Calculated properties

- Co2PtPd [#123]: SevenNet-0 (machine-learned potential) volume 13.5 Å³ per atom
- α-osmium tetraphosphide [#14]: DFT-LDA volume 15.1 Å³ per atom
- TiNiPd2 [#22]: GGA-PBEsol (remark: doubtful: it relaxed to a cell whose proportions differ from the given one's by over 8%) volume 13.5 Å³ per atom
- LaY3Ag2 [#123]: rSCAN volume 27.7 Å³ per atom
- In3Al2PSb4 [#160]: HSE06 hybrid DFT volume 30.7 Å³ per atom
- Ti2NbAl3 [#164]: mBEEF volume 16.2 Å³ per atom
- Ba2CaZnO4 [#65]: rigid-ion Morse (force field) volume 17.4 Å³ per atom
- Ca2IrAgC [#123]: GGA-PBEsol volume 19.6 Å³ per atom
- Cs3KLi2P2 [#6]: GGA-PBEsol volume 32.3 Å³ per atom
- CaZn2GaSi [I-4m2]: r²SCAN+SOC volume 18.2 Å³ per atom
- calcium thiogallate [#66]: GGA-PBEsol volume 21.4 Å³ per atom [experiment: CaGa2S4 (P21/c): volume 22.55 Å³/atom (270 K, diffraction)]
- Cs2BaPtO4 [I-4m2]: AM05 volume 20.3 Å³ per atom
- Cs2Ca2AsP [#99]: PET-OMAD-S (machine-learned potential) volume 34.6 Å³ per atom
- LiYCu4 [#216]: GGA-PBEsol volume 14.5 Å³ per atom
- TiAu2Ga [#194]: HSE06 hybrid DFT volume 17.3 Å³ per atom
- AlMoPt6 [P4/mmm]: EAM (force field) volume 15.2 Å³ per atom
- NaMnCl3 [R-3], +3% biaxial strain in the (11-20) plane: SevenNet-l3i5 (machine-learned potential) volume 24.8 Å³ per atom [experiment: unstrained NaMnCl3 (R-3): volume 23.36 Å³/atom (diffraction)]
- Zr4PtCu [Cmmm]: MACE-MPA-0 (machine-learned potential) volume 19.8 Å³ per atom
- ScAgSe2 [P3m1]: DFT-LDA volume 22.1 Å³ per atom
- BaAg2InSn [#44]: PET-OMat-S (machine-learned potential) volume 28.2 Å³ per atom
- Zr3SeS [#63]: rVV10 volume 21.3 Å³ per atom
- LaZrPd2Sb2 [#164]: AM05 volume 21.8 Å³ per atom
- TaVIr2O8 [#71], biaxial ε∥ = -0.5%, (001) plane: PET-OMat-S (machine-learned potential) volume 11.2 Å³ per atom
- NiAs-type NbS [P63/mmc]: DFT-LDA volume 14.8 Å³ per atom [experiment: volume 15.42 Å³/atom (diffraction)]